Computed values

| Crystal | Space group | System | Functional | Average volume per atom [Å³/atom] | experiment |
|---|---|---|---|---|---|
| Se1 Ta1 Te1 | #186 | - | optB86b-vdW | 24.2 | - |
| N2 O1 Si2 | #15 | treated as non-magnetic | r²SCAN | 8.0 | N2 O1 Si2 (Cmc21): volume = 11.82 Å³/atom (diffraction) |
| Ni4 Sb4 Ti3 | #121 | - | r²SCAN | 18.2 | - |
| BaSrCrRuO6 | F-43m | - | PBE | 12.3 | - |
| Ta1 Te2 Zr2 | #139 | - | PBE | 25.3 | - |
| Ni2Be2As | P-3m1 | - | PBE | 11.4 | - |
| NaCo2InSe4 | P-3m1 | - | r2SCAN+rVV10 | 22.4 | - |
| Ba1 Ge2 S6 Zn1 | #1 | - | r2SCANh | 23.5 | - |
| B4 Ca1 Fe2 Os2 | #81 | - | PBE | 11.7 | - |
| In3 N5 Y2 | #4 | - | r²SCAN | 16.5 | - |
| O4 Ti1 V1 | #36 | - | r2SCAN+rVV10 | 11.6 | - |
| Cu2 S2 Sr1 | #164 | - | r2SCAN+rVV10 | 18.3 | - |
| ordered Mg0.5Cd0.5S | #122 | - | PBEsol | 23.6 | - |
| F2 H2 Si1 | #92 | - | r2SCAN+D4 | 13.7 | - |
| Sr4Ni3C18 | P-3m1 | - | r2SCAN+rVV10 | 12.5 | - |
| Ca1 Cd2 In2 P4 | #164 | - | r²SCAN | 24.5 | - |
| Ba1 Cs1 O6 Pa1 Zr1 | #216 | - | r²SCAN | 16.2 | - |
| LiNbO3-type ZnSnO3 | - | - | r2SCANh | 11.1 | - |
| Lu2CO | R-3m | - | r²SCAN | 13.9 | - |
| CsMnCl4 | Cmcm | - | r2SCAN+U+rVV10 | 29.7 | - |
| Cl3 Rb1 Ti1 | #221 | - | r2SCAN+U+rVV10 | 26.0 | - |
| UCu2Ge2 | I4/mmm | - | PBE | 17.1 | - |
| Cd3 Cu2 P10 | #160 | - | r²SCAN | 19.3 | - |
| Br1 Tl1 | #148 | - | r2SCAN+rVV10 | 34.4 | Br1 Tl1 (Pm-3m): volume = 31.52 Å³/atom (diffraction) |